First-principles data

- CaAlTaO5 (space group C2/c): HSE06 mean atomic volume 12.7 Å^3/atom [experiment: CaAlTaO5 (P21/c): volume = 12.47 Å³/atom (170 K, diffraction)]
- ZrMn6Ga2Sn4 (space group P6/mmm): r2SCAN mean atomic volume 17.9 Å^3/atom
- PrNbO$_{4}$ (praseodymium orthoniobate) (space group C2/c, no. 15): HSE06 mean atomic volume 13.6 Å^3/atom
- NbVO5 (space group Pnma): r2SCAN+rVV10 mean atomic volume 16.4 Å^3/atom
- Cu2HgSiSeS3 (space group Cm): r2SCAN+rVV10 mean atomic volume 19.7 Å^3/atom
- Sc$_{2}$SrTe$_{4}$ (space group Pnma, no. 62): r2SCAN mean atomic volume 31.2 Å^3/atom
- MgAg5Hg2 (space group Pbam): r2SCAN+rVV10 mean atomic volume 18.0 Å^3/atom
- V$_{2}$FeO$_{6}$ (space group P$\bar{1}$, no. 2): r2SCAN+U mean atomic volume 11.2 Å^3/atom
- SrTeO$_{4}$ (strontium tellurate) (space group P2$_{1}$/c, no. 14): r2SCAN+rVV10 mean atomic volume 15.0 Å^3/atom [experiment: SrTeO4 (Pbcn): volume = 15.40 Å³/atom (295 K, diffraction)]
- InGeAs (space group Imm2, no. 44): r2SCAN+rVV10 mean atomic volume 26.3 Å^3/atom
- NaB$_{6}$ (space group Pm$\bar{3}$m, no. 221): r2SCAN mean atomic volume 10.2 Å^3/atom
- Fe$_{3}$B$_{4}$ (space group Immm, no. 71): r2SCAN mean atomic volume 7.7 Å^3/atom